| formula | space group | system | theory | remark | highest optical phonon frequency at Γ [cm^-1] | experiment |
|---|---|---|---|---|---|---|
| LiOH | P4/nmm | -0.8% uniaxial strain along [110] | r2SCAN+D3(BJ) | without LO-TO splitting | 3857 | unstrained LiOH (P4/nmm): highest zone-centre phonon 3678 cm⁻¹ (powder, infrared absorption) |
| Bi2Se2Te | - | sheet, -1.6% biaxial strain in its plane | CHGNet 0.3.0 (machine-learned potential) | without LO-TO splitting | 110 | - |
| beta-cristobalite silicon dioxide | #122 | +1% (001) biaxial strain, out-of-plane dimension fixed | DFT (PBE) | without LO-TO splitting | 1109 | unstrained SiO2 (P42/mnm): highest zone-centre phonon 966.2 cm⁻¹ (Raman) |
| alpha-tin(II) selenide | - | - | DFT-LDA | without LO-TO splitting | 183 | - |
| Cs6NiCdO2 | P-6m2 | - | MACE-MPA-0 (machine-learned potential) | without LO-TO splitting | 234 | - |
| Bi4PO4I | #12 | - | PBE+D3 | without LO-TO splitting | 457 | - |
| HfSnS4 | #164 | (0001) plane strained biaxially by +1.6% | optB88-vdW | without LO-TO splitting | 332 | - |
| aluminium monoxycarbide | #187 | at 9 GPa | SevenNet-0+D3(BJ) (machine-learned potential) | without LO-TO splitting | 772 | - |
| yttrium indate | #155 | - | DFT (PBE) | without LO-TO splitting | 560 | YInO3 (P63cm): highest zone-centre phonon 611 cm⁻¹ (powder, 295 K, Raman) |
| titanium orthosilicate | #65 | (001) plane strained biaxially by -2% | rigid-ion Morse (force field) | without LO-TO splitting | 992 | - |
| Bi2Te2Se | - | 2D sheet | PET-OMat-S+D3(BJ) (machine-learned potential) | without LO-TO splitting | 166 | - |
| AlYO3 | P3m1 | at 4 GPa | vdW-DF-cx | without LO-TO splitting | 697 | - |